GGA-PBEsol gives Ge2 N2 O1 [Cmc2_1] (shear strain of +1.12% between the [100] and [010] directions) an electron effective mass m* of 0.32 mₑ.
PET-OMat-S (machine-learned potential) gives Bi2 Cs2 Lu2 S1 [I4/mmm] (uniaxial strain ε = +1.6% along [100]) an E(ε) − E(0) of 2.242 meV per atom and a uniaxial stress (+ tensile, − compressive) of 1.133 GPa.
GGA-PBEsol predicts that Au5 Pd1 [C2/m] has a computed E_gap of 0.00 eV.
LAK gives Al2 As3 In2 P1 [Cmmm] an average DOS within approximately ±0.2 eV of the Fermi level of 0.436 states/eV per atom.
TM predicts that Br1 S1 Sb1 [P3m1] has a median ħω of optical transitions of 3.977 eV.
MACE-MPA-0 (machine-learned potential) gives Ba2 Pd1 Pt1 Sn4 [Amm2] (remark: without LO-TO splitting) a highest-frequency Γ mode without LO–TO splitting of 142 cm-1.
GGA-PBEsol gives Co1 Cu1 Pt4 Ru2 [P4/mmm] (biaxially strained by -1.5% in the (001) plane) a direction-averaged in-plane stress σip (positive for tension) of -6.334 GPa.
GGA-PBEsol predicts that F3 Lu1 [Pm-3m] has a lowest zone-centre optic mode frequency (negative when imaginary) of 94.95 cm-1, a one-third of the trace of the high-frequency dielectric tensor of 2.031, a n_avg (long-wavelength limit, mean over directions) of 1.425 and a refractive index difference ne − no of 0.000. Measurements on F3 Lu1 (Pnma) find an electronic permittivity of 2.367 (along b, 295 K, polarized infrared reflectance) and a refractive index of 1.525 (at 589 nm).
HSE gives Cu1 Ge1 Lu3 S7 [P6_3] (under 5 GPa) an a of 9.529 angstrom, a c of 5.626 angstrom, a density ρ of 6.647 g/cm3, a mean nearest-neighbour distance of 2.315 angstrom, a min. S–1NN distance of 2.158 angstrom and a longest S–X distance (X = first-shell neighbor) of 2.219 angstrom.
GGA-PBEsol predicts that Na4BaAs2 [R-3m] (+3% biaxial strain in the (10-10) plane, other dimensions held) has an electron effective mass m* of 0.06 mₑ.
r²SCAN predicts that Ga1 In5 S8 [I-4] has an a of 9.113 angstrom, a c of 7.904 angstrom, a density ρ of 4.555 g/cm3 and a mean nearest-neighbour distance of 2.465 angstrom.
PET-OMat-S (machine-learned potential) gives Ge2 Mo1 Si4 Ta2 [C2] (remark: without LO-TO splitting) a highest-frequency Γ mode without LO–TO splitting of 402 cm-1.
GGA-PBEsol predicts that Ga1 N6 Sc4 Y1 [P3m1] has a cell volume per atom of 11.4 Å3/atom.
CHGNet 0.3.0 (machine-learned potential) gives Ni5Cu3In4 [P3m1] (at 12 GPa) a cell volume per atom of 13.3 Å3/atom.
PET-OMat-S (machine-learned potential) gives SrCaAu2In8 [Pmm2] a cell volume per atom of 26.6 Å3/atom.
PET-OMat-S (machine-learned potential) gives Cu1 Li8 [I4/mmm] a formation energy from the elements of 0.00 eV/atom.
MACE-MPA-0+D3(BJ) (machine-learned potential) predicts that B1 In2 N6 Sc3 [Pm] has a lowest zone-centre optic mode frequency (negative when imaginary) of -403.0 cm-1.
MS2 predicts that Ti4PbSb [P-6m2] (remark: doubtful: it includes the strain energy of another functional's geometry) has a formation energy from the elements of -0.28 eV/atom.
DFT-LDA gives NaAlS2 [P-3m1] a lowest zone-centre optic mode frequency (negative when imaginary) of 139.4 cm-1, a one-third of the trace of the high-frequency dielectric tensor of 5.415, a n_avg (long-wavelength limit, mean over directions) of 2.327 and a refractive index difference ne − no of -0.236.
r²SCAN predicts that Pd1 Pt1 Si1 [F-43m] has a computed E_gap of 0.00 eV.
DFT-LDA predicts that Ti2BAs [Cmcm] has an average DOS within approximately ±0.2 eV of the Fermi level of 0.477 states/eV per atom.
EAM (force field) predicts that Cu1 Pt5 [P-6m2] has a C44 of 41.07 GPa, a Voigt-Reuss-Hill Poisson ratio ν_VRH of 0.388, a longitudinal sound velocity vl (polycrystalline) of 3.893 km/s, a transverse elastic wave velocity in the polycrystal of 1.664 km/s and a Debye temperature ΘD from the average sound velocity of 230.1 K.
GGA-PBEsol gives B4 Co1 Cu3 Fe4 [Amm2] a magnetization M of 0.67 Bohr magnetons per atom.
r²SCAN predicts that In1 O6 Sc2 Ti1 [R3] (keeping the Sc2TiBiO6 lattice) has an average DOS within approximately ±0.2 eV of the Fermi level of 0.450 states/eV per atom.
rev-vdW-DF2 predicts that Fe3 Mn1 [P2/m] has a formation energy from the elements of 0.05 eV/atom.
PET-OMat-S (machine-learned potential) gives Ag1 Co3 Sn3 [Cm] a cell volume per atom of 17.4 Å3/atom.
DFT-LDA predicts that B1 Ce1 Ir3 [Pm-3m] has a magnetization M of 0.00 Bohr magnetons per atom.
SevenNet-l3i5 (machine-learned potential) gives Ge1 Mn1 Zr1 [I4/mmm] (uniaxial strain ε = +0.75% along [001]) an E(ε) − E(0) of 0.326 meV per atom and a uniaxial stress (+ tensile, − compressive) of 0.845 GPa.
SOGGA11 predicts that TiWCSi [R3m] has an average DOS within approximately ±0.2 eV of the Fermi level of 0.697 states/eV per atom and an average vF of 3.410 10⁵ m/s.
HSE predicts that Mg3Be2Se4Te [Imm2] has a computed E_gap of 2.40 eV.
GGA-PBEsol gives Cr1 Ru1 V4 [P4/mmm] (keeping the V4WRu lattice) an average DOS within approximately ±0.2 eV of the Fermi level of 0.668 states/eV per atom.
r²SCAN+D3(BJ) predicts that Hf1 S3 Se3 Ti1 Zr1 [R3] has a computed E_gap of 0.52 eV.